Computed values

tetragonal barium carbodiimide was studied in an estimate of Ce³⁺'s light (r²SCAN+U ΔSCF and a learned potential's force constants), where its estimated Stokes shift of Ce³⁺ equals 0.33 eV and its estimated width of each of Ce³⁺'s two emission bands at 300 K equals 226 meV.
Y₄Zr₃O₁₂ in P1̄, #2 was studied in an estimate of Ce³⁺'s light (PBEsol ΔSCF and a learned potential's force constants), where its estimated Stokes shift of Ce³⁺ equals 0.34 eV and its estimated width of each of Ce³⁺'s two emission bands at 300 K equals 251 meV.
La₂MgO₂Se₂ in P4̄m2, #115 was studied in an estimate of Ce³⁺'s light (r²SCAN+U ΔSCF and a learned potential's force constants), where its estimated Stokes shift of Ce³⁺ equals 0.38 eV and its estimated width of each of Ce³⁺'s two emission bands at 300 K equals 255 meV.
petedunnite (CaZnSi₂O₆) in C2/c, #15 was studied in an estimate of Ce³⁺'s light (r²SCAN+U ΔSCF and a learned potential's force constants), where its estimated Stokes shift of Ce³⁺ equals 0.26 eV and its estimated width of each of Ce³⁺'s two emission bands at 300 K equals 215 meV.
Within an estimate of Ce³⁺'s light (r²SCAN+U ΔSCF and a learned potential's force constants), YAlGeO₅ in Pbam, #55 is found to have an estimated Stokes shift of Ce³⁺ of 0.25 eV and an estimated width of each of Ce³⁺'s two emission bands at 300 K of 216 meV.
Within an estimate of Ce³⁺'s light (r²SCAN+U ΔSCF and a learned potential's force constants), BaCdCl₄ in P4/nbm, #125 is found to have an estimated Stokes shift of Ce³⁺ of 0.14 eV and an estimated width of each of Ce³⁺'s two emission bands at 300 K of 146 meV.
KBa2I5 in P21/c was studied in an estimate of Ce³⁺'s light (r²SCAN+U ΔSCF and a learned potential's force constants), where its estimated Stokes shift of Ce³⁺ equals 0.10 eV and its estimated width of each of Ce³⁺'s two emission bands at 300 K equals 119 meV.
BaTa2O6 in P-31m was studied in an estimate of Ce³⁺'s light (r²SCAN+U ΔSCF and a learned potential's force constants), where its estimated Stokes shift of Ce³⁺ equals 0.14 eV and its estimated width of each of Ce³⁺'s two emission bands at 300 K equals 154 meV.
Within an estimate of Ce³⁺'s light (r²SCAN+U ΔSCF and a learned potential's force constants), LiSr₄Si₄N₈F in P4nc, #104 is found to have an estimated Stokes shift of Ce³⁺ of 0.61 eV and an estimated width of each of Ce³⁺'s two emission bands at 300 K of 314 meV.
SrLa₂Sc₂O₇ in I4/mmm, #139 was studied in an estimate of Ce³⁺'s light (r²SCAN+U ΔSCF and a learned potential's force constants), where its estimated Stokes shift of Ce³⁺ equals 0.71 eV and its estimated width of each of Ce³⁺'s two emission bands at 300 K equals 339 meV.
Within an estimate of Ce³⁺'s light (r²SCAN+U ΔSCF and a learned potential's force constants), La₉Al₅Se₂₁ in R3, #146 is found to have an estimated Stokes shift of Ce³⁺ of 0.18 eV and an estimated width of each of Ce³⁺'s two emission bands at 300 K of 165 meV.